Simulation summary

Crystal & Space group & System & experiment & Method & Remark & Result \\
\hline
SnHgCu2Te3Se & Cm, no. 8 & (0 2 1) slab & - & r2SCAN+rVV10 & - & surface energy γ 0.45 J m-2 \\
ZnAg2SiSeS3 & Cm, no. 8 & (1 1 0) slab & - & band alignment (HSE06, as a correction to r2SCAN+rVV10) & from the mean of two faces 0.6 eV apart; about 0.7 eV less on a face of like energy & height of the HSE06 conduction band edge above the water reduction level at pH 7 -0.01 eV; lower of the HER and OER driving forces at pH 7 for the most stable facet (HSE06) -0.01 eV \\
W8Cu3Bi4NaO32 & P-1, no. 2 & - & - & DFT-HSE06 & - & calculated VBM–CBM gap 2.58 eV \\
zincblende BeS & - & - & formation enthalpy = -55.8 kcal/mol, or -1.21 eV/atom (298 K) & r2SCAN+rVV10 & - & heat of formation -1.24 eV atom⁻¹ \\
Cu7InCr8O32 & P-1 & - & - & r2SCANh & - & largest atom-resolved magnetic moment 0.70 μ_B; net magnetization 0.12 T \\
Nb3K2F9 & C2/m, no. 12 & (0 0 1) slab & - & DFT-r2SCAN & - & ionization potential (IP) 4.13 eV \\
PdTlAs & P4/nmm & - & - & DFT-r2SCAN & - & density 9.08 g/cc; cohesive energy 3.25 eV atom⁻¹; Fermi-level density of states 0.35 per eV per atom \\
InGa3N4 & Cm & - & In0.25Ga0.75N (alloy, wurtzite, P63mc): band gap = 2.71 eV (film, spectroscopic ellipsometry) & DFT-HSE06 & - & calculated direct band gap 2.22 eV \\
ThSc2Fe9 & R-3m & (10-14) surface & - & DFT-r2SCAN & - & surface energy γ 2.08 J m-2 \\
bcc V & - & (3 1 0) slab & V (Im-3m): work function = 4.12 eV (thermionic) & DFT-PBEsol & - & WF 3.93 eV \\
Ti4MnZnCdMgO12 & P1, no. 1 & - & - & r2SCAN+U & - & B0 176 GPa \\
Y2O2Te & I4/mmm, no. 139 & (1 0 0) slab & - & HSE06, as a correction to r2SCAN+rVV10 & - & IP (HSE06) 4.03 eV; electron affinity (EA) from the HSE06 hybrid functional 2.36 eV \\
La2InSb & Cmcm & (111) surface & - & DFT-r2SCAN & - & surface energy γ 0.67 J m-2 \\
Cd3HgSe4 & P-43m, no. 215 & - & - & r2SCAN+rVV10 & - & net spin moment 0.00 μB per atom \\
In2Ag2Ba & Pnma, no. 62 & (1 1 1) slab & - & DFT-r2SCAN & - & surface energy γ 0.70 J m-2 \\
Ti16Bi7LuO44 & P1, no. 1 & - & - & r2SCANh & - & net spin moment 0.00 μB per atom \\